Compound  Symmetry  Case  experiment  Method  Result
chalcopyrite LiInSe2  I-42d  -  a = 5.807, c = 11.81 Å (powder); LiInSe2 (orthorhombic, Pna21): density 4.47 g/cm³  PBEsol  D$_{calc}$ 4.479 g cm⁻³; average nearest-neighbour interatomic distance 2.551 Å; lattice parameter along the a axis 5.964 Å; cell parameter along the c axis 11.66 Å; ⟨d$_{NN}$⟩ (In site, 4-fold coordination) 2.589 Å
Sr2AlNbO6  P4/mmm  P4/mmm order with 67% unlike pairs  -  HSE06  D$_{calc}$ 5.478 g cm⁻³; average nearest-neighbour interatomic distance 2.100 Å
KSe$_4$TaTl$_2$  No. 121  -  -  PBEsol  D$_{calc}$ 6.509 g cm⁻³; average nearest-neighbour interatomic distance 2.702 Å; lattice parameter along the a axis 7.800 Å; cell parameter along the c axis 7.923 Å; ⟨d$_{NN}$⟩ (K site, 14-fold coordination) 3.699 Å
CaGa$_4$Pd  No. 63  -  -  r²SCAN  D$_{calc}$ 6.383 g cm⁻³; average nearest-neighbour interatomic distance 2.624 Å; lattice parameter along the a axis 4.261 Å; b-axis lattice constant 15.48 Å; cell parameter along the c axis 6.711 Å; average first-shell bond length around the Ga site 2.894 Å
ZnHg3Te4  P-43m  -  -  PBEsol  D$_{calc}$ 7.469 g cm⁻³; average nearest-neighbour interatomic distance 2.709 Å; lattice parameter along the a axis 6.397 Å; ⟨d$_{NN}$⟩ (Zn site, 4-fold coordination) 2.646 Å
Ta7Fe6  R-3m  -  -  PBEsol  D$_{calc}$ 14.48 g cm⁻³; average nearest-neighbour interatomic distance 2.541 Å; lattice parameter along the a axis 4.890 Å; cell parameter along the c axis 26.61 Å; ⟨d$_{NN}$⟩ (Fe site, 12-fold coordination) 2.658 Å
CFe$_7$InN  No. 129  -  -  PBEsol  D$_{calc}$ 8.384 g cm⁻³; average nearest-neighbour interatomic distance 2.021 Å; lattice parameter along the a axis 5.303 Å; cell parameter along the c axis 7.491 Å
LuS$_2$Sc  No. 164  -  -  PBEsol  D$_{calc}$ 6.543 g cm⁻³; average nearest-neighbour interatomic distance 2.587 Å; lattice parameter along the a axis 3.639 Å; cell parameter along the c axis 25.15 Å; ⟨d$_{NN}$⟩ (S site, 6-fold coordination) 2.626 Å